Calculated properties

| Crystal | Space group | System | Functional | Remark | Result | experiment |
|---|---|---|---|---|---|---|
| Cs3BrI2 | C2/m | - | PBEsol | - | minimum first-shell distance around Br 3.716 angstrom; distance from Br to its farthest first-shell neighbor 3.827 angstrom | - |
| Cd2Zn2SSe3 | Pm | - | r2SCAN | - | a 6.789 angstrom; b 4.114 angstrom; c 7.128 angstrom; D_calc 5.208 g/cm^3; average nearest-neighbour interatomic distance 2.450 angstrom; lattice parameter β (conventional cell) 90.02 ° | - |
| ordered Ga0.75Al0.25N | Pm | biaxial ε∥ = +2%, (001) plane | PBEsol | - | calculated band gap 2.1 eV | Ga0.75Al0.25N (alloy): optical gap 4.2 eV (film, nanostructure, 10 K, approximate absorption edge, waveguide layer in GaN quantum dot heterostructure, photoluminescence excitation) |
| ordered W0.25Mo0.75SSe | P3m1 | shear strain of +1.8% between the [11-20] and [1-100] directions | PBE+D3(BJ) | - | strain energy Es 1.546 meV/atom; shear stress 1.499 GPa | - |
| Ge2Si | C2/m | - | B3PW91 | - | calculated Eg (direct) 2.124 eV | - |
| Ti4In2CO | P-3m1 | biaxial ε∥ = -1.5%, (0001) plane | LDA | - | N(E) within ~0.2 eV of EF 0.522 states/eV per atom | - |
| Cu3Au-type Ni3Pt | - | - | SevenNet-l3i5 (machine-learned potential) | - | polycrystalline shear modulus in the Voigt-Reuss-Hill approximation 76.64 GPa; VRH Young's modulus 205.2 GPa; second-order elastic constant C11 279.5 GPa; second-order elastic constant C12 178.8 GPa; second-order elastic constant C44 101.6 GPa; Poisson's ratio from the Hill-averaged bulk and shear moduli 0.339 | - |
| Cd6S5Te | P3m1 | - | MACE-MPA-0 (machine-learned potential) | - | cell volume per atom 28 A^3/atom | - |
| Ba3Zr2SnO9 (barium zirconium tin oxide) | Pmm2 | using the Ba3Ti2SnO9 cell parameters | PBEsol | - | calculated band gap 3.4 eV | - |
| ordered In0.2Ga0.4Al0.4Sb | Cm | - | PBE | doubtful: the gap is so narrow that the bands may be inverted | average electron effective mass 0.02 m_e | - |
| tungsten trioxide | Pm-3m | biaxial ε∥ = +1.5%, (110) plane | PBE | doubtful | directionally averaged hole effective mass (harmonic mean) 1.728 m_e | - |
| rock-salt europium sulfide | Fm-3m | -0.8% strain applied along the [111] axis | PBE | doubtful | N(E) within ~0.2 eV of EF 0.728 states/eV per atom; spin polarization ratio near the Fermi energy 82.84 % | - |
| Mn3GaN | P4/mmm | - | PBE | not the ground state | N(E) within ~0.4 eV of EF 0.897 states/eV per atom; largest single-site spin moment (m_max) 1.798 Bohr magnetons | Mn3GaN (cubic, Pm-3m): ordered moment 2.34 μB (for Mn, 4.2 K) |
| ordered Hf0.5Ti0.5TaSi2 | Pmmm | pressure: 5 GPa | PBEsol | - | a 3.580 angstrom; b 4.486 angstrom; c 7.491 angstrom; D_calc 9.669 g/cm^3; average nearest-neighbour interatomic distance 2.572 angstrom; minimum first-shell distance around Ta 2.574 angstrom | - |
| PbHfS3 | Pnma | - | PBE | - | a 9.307 angstrom; b 3.788 angstrom; c 14.18 angstrom; D_calc 6.402 g/cm^3; average nearest-neighbour interatomic distance 2.581 angstrom; minimum first-shell distance around S 2.514 angstrom | a = 8.988, b = 3.739, c = 13.924 Å (diffraction, on the paper's own axes), density 6.84 g/cm³ (orthorhombic, X-ray density) |
| L11 NiCu | - | - | PBEsol | - | cell volume per atom 11 A^3/atom | - |